[MVS] Be2CuScTe4 [#40]: directional harmonic mean hole mass ⟨1/m_h*⟩⁻¹ = 1.110 mₑ
[EV93] As2Ba2Sr [#164]: directional harmonic mean hole mass ⟨1/m_h*⟩⁻¹ = 0.504 mₑ
[rev-vdW-DF2] tellurite (O2Te), [001] axis strained uniaxially by -1.6% (remark: doubtful): directional harmonic mean hole mass ⟨1/m_h*⟩⁻¹ = 1.006 mₑ
[DFT-r2SCAN] Li2NaRh3Se6 [#148], in the unit cell of NaLi2Rh3S6: directional harmonic mean hole mass ⟨1/m_h*⟩⁻¹ = 1.352 mₑ
[DFT-r2SCAN] Bi2O7Sr2 [#74] (remark: doubtful): directional harmonic mean hole mass ⟨1/m_h*⟩⁻¹ = 1.973 mₑ
[DFT-PBEsol] AgCuO4Sb2 [#1] (remark: doubtful: it relaxed to a cell whose proportions differ from the given one's by over 8%): directional harmonic mean hole mass ⟨1/m_h*⟩⁻¹ = 2.345 mₑ
[mTASK] C3H6S [#14], at 1.5 gigapascals (remark: doubtful): directional harmonic mean hole mass ⟨1/m_h*⟩⁻¹ = 2.887 mₑ
[TPSS] wurtzite CdSe [#186]: directional harmonic mean hole mass ⟨1/m_h*⟩⁻¹ = 0.206 mₑ; vs lab value: hole mass 0.6 m_e (density-of-states)
[r2SCAN+D3(BJ)] Br6NO2P [#12] (remark: doubtful): directional harmonic mean hole mass ⟨1/m_h*⟩⁻¹ = 1.508 mₑ
[DFT-PBEsol] Ba2Cd4GeO14Si3 [#6] (remark: doubtful): directional harmonic mean hole mass ⟨1/m_h*⟩⁻¹ = 3.353 mₑ
[GLLB-SC] Ca3MgZn2N2As2 [Pm]: directional harmonic mean hole mass ⟨1/m_h*⟩⁻¹ = 0.222 mₑ
[DFT-r2SCAN] ZrS3 [P21/m], +6.75% shear strain between [001] and [010]: directional harmonic mean hole mass ⟨1/m_h*⟩⁻¹ = 0.929 mₑ; vs lab value: unstrained ZrS3 (P21/m): hole mass 0.87 m_e (along b, nano-ARPES)
[rVV10] C10H12N4O5S [#1] (remark: doubtful): directional harmonic mean hole mass ⟨1/m_h*⟩⁻¹ = 5.178 mₑ
[rSCAN] F8NbTl [#38] (remark: doubtful): directional harmonic mean hole mass ⟨1/m_h*⟩⁻¹ = 0.918 mₑ
[r2SCAN+rVV10] Te [#148], at 1.5 gigapascals: directional harmonic mean hole mass ⟨1/m_h*⟩⁻¹ = 0.138 mₑ; vs lab value: Te (P3121) at ambient pressure: hole mass 0.19 m_e
[DFT-r2SCAN] H16O4P2Sn6 [#2], ε_biax = -0.75% in the (100) plane: directional harmonic mean hole mass ⟨1/m_h*⟩⁻¹ = 1.369 mₑ
[DFT-r2SCAN] C5H5BrClN [#29], at 1 gigapascals (remark: doubtful): directional harmonic mean hole mass ⟨1/m_h*⟩⁻¹ = 3.653 mₑ
[r2SCAN+D3(BJ)] C8H26Al2N4 [P-1], at 1.5 GPa (remark: doubtful: the cell isn't fully relaxed): directional harmonic mean hole mass ⟨1/m_h*⟩⁻¹ = 3.005 mₑ
[TASK] HP-clinoenstatite MgO3Si, strained +1.8% in shear between [001] and [010] (remark: doubtful): directional harmonic mean hole mass ⟨1/m_h*⟩⁻¹ = 2.898 mₑ
[optB88-vdW] Hg2MgPbTe4 [#121]: directional harmonic mean hole mass ⟨1/m_h*⟩⁻¹ = 0.600 mₑ
[DFT-HSE06] KBa2BiO5 [Immm], -0.5% biaxial strain in the (010) plane (remark: doubtful): directional harmonic mean hole mass ⟨1/m_h*⟩⁻¹ = 1.839 mₑ
[DFT-r2SCAN] AuLa5S8 [#82]: directional harmonic mean hole mass ⟨1/m_h*⟩⁻¹ = 0.967 mₑ
[DFT-PBEsol] tetragonal O3SrZr, at 6 gigapascals (remark: doubtful): directional harmonic mean hole mass ⟨1/m_h*⟩⁻¹ = 0.770 mₑ
[DFT-PBEsol] HfNaNbO6Sr [#216] (remark: doubtful): directional harmonic mean hole mass ⟨1/m_h*⟩⁻¹ = 1.444 mₑ